Calculated properties

AlCl3 (aluminum chloride) (C2/m, no. 12), 2D sheet, layer count 3 / PBE+D3 / ionization energy: 7.77 eV
R8 Si (R-3), (11-20) surface, 11.7 Å film, hydrogen-capped / DFT (LDA) / ionization energy: 4.59 eV
MgZnSe2 (P63mc), (10-10) surface, 10.8 Å film / DFT-PBE / ionization energy: 5.77 eV
Sr2NF (strontium nitride fluoride) (R-3m, no. 166), (11-20) face, 7.6 Å thick film / DFT-PBE / ionization energy: 2.41 eV
LaTaN2O(110) (Fmmm, no. 69), 11.2 Å thick film / WC / ionization energy: 4.63 eV
HgZn3S4 (P3m1), (11-20) surface, 5.8 Å film / DFT-PBEsol / ionization energy: 6.07 eV
rutile HfO2 (P42/mnm), (001) surface, 11.3 Å film / HSE06@PBE / ionization energy: 6.73 eV
skippenite (Bi2Se2Te), 2D sheet, layer count 3 / r²SCAN+D4 / ionization energy: 5.65 eV
ordered In0.5Al0.5N(11-20) (P3m1, no. 156), 6.6 Å thick film / PBE+D3(BJ) / ionization energy: 5.42 eV
Cd2HgCl6, neutral Cd vacancy defect (Vac_{Cd}) in a sheet, 27 atoms/cell / HSE06@PBE / ionization energy: 8.78 eV
Bi4Sb2Se3Te6 (Cm, no. 8), 2D sheet, layer count 2 / PBE+D3(BJ) (remark: doubtful) / ionization energy: 4.88 eV
In12TeSe10S, 2D sheet / PW91 / ionization energy: 5.97 eV
chalcopyrite copper indium diselenide(110) (I-42d, no. 122), 8.2 Å thick film / DFT-PBEsol / ionization energy: 5.05 eV; vs expt.: CuInSe2 (I-42d): ionisation energy = 5.65 eV (single crystal, (011) face, photoelectron spectroscopy)
chalcopyrite zinc silicon phosphide(110), 5.7 Å thick film / DFT-PBE / ionization energy: 5.48 eV
rock-salt PbSe (Fm-3m), (110) surface, 13.2 Å film / r²SCAN+rVV10 / ionization energy: 4.81 eV
NbVO5(010) (Cm, no. 8), 5.6 Å thick film / DFT-HSE06 / ionization energy: 7.58 eV
CsCl (cesium chloride), thin film exposing the (110) face, roughly 14 Å in thickness, outermost Cl sites occupied by I / DFT-PBEsol / ionization energy: 5.04 eV
monoclinic InSe (C2/m), sheet, 3 layers / DFT (LDA) / ionization energy: 5.53 eV
TlI (thallium iodide), thin film exposing the (110) face, roughly 15 Å in thickness, outermost Tl sites occupied by In / WC / ionization energy: 5.05 eV
HP3-silicon disulfide(110), 7.6 Å thick film / MS2 / ionization energy: 6.94 eV
CdZn2Se3(11-20) (P3m1, no. 156), 8.1 Å thick film / DFT (LDA) / ionization energy: 5.85 eV
chalcopyrite silver aluminum selenide(110) (I-42d, no. 122), 4.3 Å thick film / DFT-r2SCAN / ionization energy: 6.42 eV
In3Al2As2Sb3(100) (Imm2, no. 44), 4.4 Å thick film / DFT-r2SCAN / ionization energy: 5.13 eV
InAs (indium arsenide), thin film exposing the (110) face, roughly 9 Å in thickness, outermost As sites occupied by P / DFT-PBEsol / ionization energy: 5.12 eV